First-principles data

Formula & Symmetry & System & Method & Remark & Result & experimental value \\
\hline
Y$_3$Sc$_5$C$_2$N$_2$S$_4$ & Cm & - & OFR2 & - & D(E) averaged from about 0.4 eV below to about 0.4 eV above E$_F$ 0.257 states/eV per atom & - \\
FeCo$_2$Pt$_5$Ni$_2$ & P4/mmm & Cu$_\text{Co}$, 25% Cu-doped & rev-vdW-DF2 & - & D(E) averaged from about 0.4 eV below to about 0.4 eV above E$_F$ 1.274 states/eV per atom; spin polarization near the Fermi level -43.16 %; total spin moment m$_s$ of the cell 17.55 μB; largest local magnetic moment (spin contribution) 2.893 μB & - \\
Ca$_4$Pd$_2$N & I4/mmm & P$_\text{N}$, 1/5 substitution & DFT-r2SCAN & - & D(E) averaged from about 0.4 eV below to about 0.4 eV above E$_F$ 0.430 states/eV per atom & - \\
BaMg$_2$Ag$_4$ & I4/mmm & Sn$_\text{Mg}$, 1/8 substitution & DFT-r2SCAN & - & D(E) averaged from about 0.4 eV below to about 0.4 eV above E$_F$ 0.366 states/eV per atom & - \\
silicon monotelluride & R-3m & Al$_\text{Si}$, 1/14 substitution & DFT-r2SCAN & - & D(E) averaged from about 0.4 eV below to about 0.4 eV above E$_F$ 0.103 states/eV per atom & - \\
ZrZn$_3$ & Pm-3m & - & DFT-HSE06 & - & D(E) averaged from about 0.4 eV below to about 0.4 eV above E$_F$ 0.521 states/eV per atom & - \\
LaCo$_4$Al & P-6m2 & Sr$_\text{La}$, 1/6 substitution & DFT-r2SCAN & - & D(E) averaged from about 0.4 eV below to about 0.4 eV above E$_F$ 0.841 states/eV per atom; spin polarization near the Fermi level -49.52 %; total spin moment m$_s$ of the cell 32.09 μB; largest local magnetic moment (spin contribution) 1.839 μB & - \\
Sc3S4 & I4/mmm & neutral Sc vacancy (site 2 of 2), 35-atom cell & DFT-r2SCAN & - & D(E) averaged from about 0.4 eV below to about 0.4 eV above E$_F$ 0.176 states/eV per atom & - \\
Y3Ni8Ag & R3m & Sr substituting for Y (next to 12 Ni and 4 Y), 1 in 9 & BEEF-vdW & - & D(E) averaged from about 0.4 eV below to about 0.4 eV above E$_F$ 0.845 states/eV per atom & - \\
rhombohedral Mn$_5$Al$_8$ & - & Ta$_\text{Mn}$ (next to 7 Al and 5 Mn), 1/10 substitution & HISS & - & D(E) averaged from about 0.4 eV below to about 0.4 eV above E$_F$ 0.342 states/eV per atom; spin polarization near the Fermi level -12.52 %; total spin moment m$_s$ of the cell 30.44 μB; largest local magnetic moment (spin contribution) 3.941 μB & - \\
Sr$_2$CoPdN & P4/mmm & Ba$_\text{Sr}$, 1/12 substitution & DFT (LDA) & - & D(E) averaged from about 0.4 eV below to about 0.4 eV above E$_F$ 0.499 states/eV per atom & - \\
IrCuAl$_2$ & Cmme & - & DFT-r2SCAN & - & D(E) averaged from about 0.4 eV below to about 0.4 eV above E$_F$ 0.080 states/eV per atom & - \\
Hf2WTiO8 & C2 & neutral O vacancy (next to 1 Hf, 1 Ti and 1 W), 36-atom cell & DFT-PBEsol & - & D(E) averaged from about 0.4 eV below to about 0.4 eV above E$_F$ 0.409 states/eV per atom; spin polarization near the Fermi level 45.01 %; total spin moment m$_s$ of the cell 4.263 μB; largest local magnetic moment (spin contribution) 0.608 μB & - \\
ScZr$_9$In$_2$ & P4/mmm & Sn$_\text{In}$, 1/4 substitution & MS-B86bl & - & D(E) averaged from about 0.4 eV below to about 0.4 eV above E$_F$ 1.132 states/eV per atom & - \\
WCoNi$_2$ & I-4m2 & - & DFT-r2SCAN & - & D(E) averaged from about 0.4 eV below to about 0.4 eV above E$_F$ 0.743 states/eV per atom & - \\
EuGe2-type barium silicide & - & Ta$_\text{Ba}$, 16.7% Ta-doped & DFT-r2SCAN & - & D(E) averaged from about 0.4 eV below to about 0.4 eV above E$_F$ 0.434 states/eV per atom & - \\
CaRhGe$_3$ & I4mm & Mg$_\text{Ca}$, 1/5 substitution & DFT (LDA) & - & D(E) averaged from about 0.4 eV below to about 0.4 eV above E$_F$ 0.379 states/eV per atom & - \\
Hf2Ir2CoNiAl2 & P-4m2 & Ru substituting for Ir (site 1 of 2), 1 in 8 & DFT-PBEsol & - & D(E) averaged from about 0.4 eV below to about 0.4 eV above E$_F$ 0.516 states/eV per atom; spin polarization near the Fermi level 11.98 %; largest local magnetic moment (spin contribution) 0.928 μB & - \\
NbW$_3$S$_6$Se$_2$ & Imm2 & neutral Vac$_\text{S}$ (next to 1 Nb and 2 W), supercell of 24 atoms & rVV10 & - & D(E) averaged from about 0.4 eV below to about 0.4 eV above E$_F$ 0.348 states/eV per atom & - \\
Mo3B2 & P4/mbm & Pt substituting for Mo (12-fold site), 1 in 18 & DFT-r2SCAN & - & D(E) averaged from about 0.4 eV below to about 0.4 eV above E$_F$ 0.459 states/eV per atom & - \\
ZrFe$_6$Ge$_6$ & P6/mmm & - & DFT-PBEsol & not the ground state & D(E) averaged from about 0.4 eV below to about 0.4 eV above E$_F$ 0.988 states/eV per atom; spin polarization near the Fermi level -39.19 %; largest local magnetic moment (spin contribution) 1.363 μB & ordered moment = 1.96 μB (for Fe, 2 K, powder neutron diffraction) \\
Co$_2$AlSi & Fm-3m & - & DFT-r2SCAN & - & D(E) averaged from about 0.4 eV below to about 0.4 eV above E$_F$ 0.281 states/eV per atom; spin polarization near the Fermi level 53.84 %; largest local magnetic moment (spin contribution) 0.736 μB & - \\
PtPd$_9$Zn$_2$ & P4/mmm & Ag$_\text{Pd}$ (site 1 of 4), 1/36 substitution & DFT-PBEsol & - & D(E) averaged from about 0.4 eV below to about 0.4 eV above E$_F$ 1.057 states/eV per atom & - \\
TiCoSi$_4$ & R-3m & Ge$_\text{Si}$ (6-fold site), 1/16 substitution & optPBE-vdW & - & D(E) averaged from about 0.4 eV below to about 0.4 eV above E$_F$ 0.350 states/eV per atom & - \\
V$_8$N & P4$_2$/mnm & - & HISS & - & D(E) averaged from about 0.4 eV below to about 0.4 eV above E$_F$ 0.696 states/eV per atom & - \\
V$_{10}$Ge$_7$ & P-31m & Al$_\text{Ge}$ (6-fold site), 14.3% Al-doped & DFT-r2SCAN & - & D(E) averaged from about 0.4 eV below to about 0.4 eV above E$_F$ 0.700 states/eV per atom & - \\
V$_5$Ga$_2$Si & Fmmm & - & DFT-PBEsol & - & D(E) averaged from about 0.4 eV below to about 0.4 eV above E$_F$ 0.616 states/eV per atom & - \\
LiO$_8$ & P-1 & Ca$_\text{Li}$, 1/4 substitution & rVV10 & doubtful: a missing or small moment may come from starting with too little spin, or none & D(E) averaged from about 0.4 eV below to about 0.4 eV above E$_F$ 0.363 states/eV per atom & - \\
Ca3N & P63/mcm & C substituting for N, 1 in 6 & SG4 & - & D(E) averaged from about 0.4 eV below to about 0.4 eV above E$_F$ 0.579 states/eV per atom & - \\
Pd$_4$Ni$_2$Si$_5$Ge$_3$ & Cm & - & SG4 & - & D(E) averaged from about 0.4 eV below to about 0.4 eV above E$_F$ 0.338 states/eV per atom & - \\
FePd$_9$Ag$_2$ & P4/mmm & neutral Vac$_\text{Ag}$, supercell of 24 atoms & DFT-PBEsol & - & D(E) averaged from about 0.4 eV below to about 0.4 eV above E$_F$ 1.021 states/eV per atom; spin polarization near the Fermi level -17.62 %; total spin moment m$_s$ of the cell 9.569 μB; largest local magnetic moment (spin contribution) 3.361 μB & - \\
Ti$_2$Mo$_6$CN$_3$ & C2 & - & r2SCAN+D3(BJ)-ATM & - & D(E) averaged from about 0.4 eV below to about 0.4 eV above E$_F$ 0.441 states/eV per atom & - \\